r²SCAN predicts that a neutral V_Ga center (site 1 of 2) in triclinic indium gallium aluminum nitride (InGa2Al3N6) in P1 (cell size N_atoms = 24) has a calculated widest band gap in the vicinity of the Fermi level of 0.797 eV and a calculated energy gap between occupied and unoccupied states of 0.242 eV. HSE06@PBE gives a neutral He interstitial in Li2ZrTeO6 in R3 (40-atom cell) a calculated widest band gap in the vicinity of the Fermi level of 4.852 eV and a calculated energy gap between occupied and unoccupied states of 4.852 eV. Experimentally, undoped Li2ZrTeO6 (R3) has a band gap of 4.06 eV. HSE06@PBE predicts that a neutral Al_La center in rhombohedral lanthanum yttrium aluminum oxide (LaYAl2O6) in R32 (cell size N_atoms = 40) has a calculated widest band gap in the vicinity of the Fermi level of 6.201 eV and a calculated energy gap between occupied and unoccupied states of 6.201 eV. PBEsol0 gives monoclinic hafnium zirconium oxide (HfZrO4) in Pc a calculated widest band gap in the vicinity of the Fermi level of 6.077 eV and a calculated energy gap between occupied and unoccupied states of 6.077 eV. PBE+D3(BJ) gives a neutral Te vacancy (site 3 of 3) in BiSb3Se3Te3 in P1 (30-atom cell) a calculated widest band gap in the vicinity of the Fermi level of 0.299 eV and a calculated energy gap between occupied and unoccupied states of 0.299 eV. r²SCAN+D3(BJ) gives trigonal HfSSe in P-3m1 a calculated widest band gap in the vicinity of the Fermi level of 0.648 eV and a calculated energy gap between occupied and unoccupied states of 0.648 eV. PBE+D2 gives trigonal Ga4TeSe3 in P3m1 a calculated widest band gap in the vicinity of the Fermi level of 0.495 eV and a calculated energy gap between occupied and unoccupied states of 0.495 eV. PBE+D3 predicts that monoclinic gallium aluminum arsenide (GaAlAs2) in Cm (biaxially strained by -0.8% in the (100) plane, i.e. {0001} in hexagonal notation) has a calculated widest band gap in the vicinity of the Fermi level of 0.917 eV and a calculated energy gap between occupied and unoccupied states of 0.917 eV. HSE06+D3(BJ)-ATM gives monoclinic indium gallium aluminum arsenide (In3Ga2AlAs6) in Cm (remark: doubtful: the step to a band edge, which was taken from another method's bands, may not hold here) a calculated widest band gap in the vicinity of the Fermi level of 0.466 eV and a calculated energy gap between occupied and unoccupied states of 0.466 eV. PBE0 predicts that trigonal SnHfSSe3 in P3m1 has a calculated widest band gap in the vicinity of the Fermi level of 1.875 eV and a calculated energy gap between occupied and unoccupied states of 1.875 eV. PBE+D3(BJ) gives tetragonal Al2PAs in P-4m2 a calculated widest band gap in the vicinity of the Fermi level of 1.206 eV and a calculated energy gap between occupied and unoccupied states of 1.206 eV. r²SCAN+rVV10 predicts that 1T-HfS2 in P-3m1 has a calculated widest band gap in the vicinity of the Fermi level of 1.158 eV and a calculated energy gap between occupied and unoccupied states of 1.158 eV. In experiments on it, the band gap is 1.99 eV (1T, CdI2-type, 300 K, optical absorption). HSE06 gives a Ca_Sc center in wolframite-type TaScO4 (1/4 substitution) a calculated widest band gap in the vicinity of the Fermi level of 4.995 eV, a calculated energy gap between occupied and unoccupied states of 0.467 eV, a total spin moment per cell of 1 Bohr magnetons and a maximum spin magnetic moment on a single atom of 0.331 Bohr magnetons. PBE+D3(BJ) gives a neutral Se_i center in monoclinic Al6Se5S in Cm (cell size N_atoms = 36) a calculated widest band gap in the vicinity of the Fermi level of 1.281 eV and a calculated energy gap between occupied and unoccupied states of 1.281 eV. r²SCAN+D3(BJ) gives trigonal gallium aluminum arsenide (GaAl2As3) in P3m1 a calculated widest band gap in the vicinity of the Fermi level of 1.427 eV and a calculated energy gap between occupied and unoccupied states of 1.427 eV. r²SCAN gives monoclinic gallium aluminum oxide (GaAlO3) in Cc a calculated widest band gap in the vicinity of the Fermi level of 4.046 eV and a calculated energy gap between occupied and unoccupied states of 4.046 eV. In experiments on GaAlO3 (alloy, R-3c), the band gap is 6.45 eV (film, XPS energy-loss onset). r²SCAN predicts that a neutral Ge_Si center (site 2 of 9) in monoclinic GeSi9 in Cm (cell size N_atoms = 30) (remark: doubtful: the k-points may have missed a band edge, or a crossing of bands) has a calculated widest band gap in the vicinity of the Fermi level of 0.884 eV and a calculated energy gap between occupied and unoccupied states of 0.884 eV. r²SCAN+D3(BJ) gives an As_S center (site 1 of 3) in trigonal hafnium zirconium sulfide (Hf2ZrS6) in P-3m1 (1/24 substitution) (remark: doubtful: the moment doesn't fit the electron count, so bands are partly filled on this k-mesh) a calculated widest band gap in the vicinity of the Fermi level of 0.503 eV and a calculated energy gap between occupied and unoccupied states of 0.000 eV. rev-vdW-DF2 predicts that monoclinic MoW3S5Se3 in Pm has a calculated widest band gap in the vicinity of the Fermi level of 0.904 eV and a calculated energy gap between occupied and unoccupied states of 0.904 eV. HSE06 gives monoclinic SiGe5N8 in Pm a calculated widest band gap in the vicinity of the Fermi level of 3.818 eV and a calculated energy gap between occupied and unoccupied states of 3.818 eV. HSE06+D3(BJ) predicts that TiSnO4 in Cmmm has a calculated widest band gap in the vicinity of the Fermi level of 3.404 eV and a calculated energy gap between occupied and unoccupied states of 3.404 eV. PBEsol predicts that a neutral V_H center in orthorhombic NaOH in Pbcm (cell size N_atoms = 24) has a calculated widest band gap in the vicinity of the Fermi level of 2.925 eV and a calculated energy gap between occupied and unoccupied states of 0.076 eV. PBEsol+U gives LaYAuCuO4 in P-6m2 a calculated widest band gap in the vicinity of the Fermi level of 2.698 eV and a calculated energy gap between occupied and unoccupied states of 2.698 eV. HSE03 predicts that diamond cubic Si has a calculated widest band gap in the vicinity of the Fermi level of 1.102 eV and a calculated energy gap between occupied and unoccupied states of 1.102 eV. Measurements on it find a band gap of 1.12 eV (cubic, 298 K).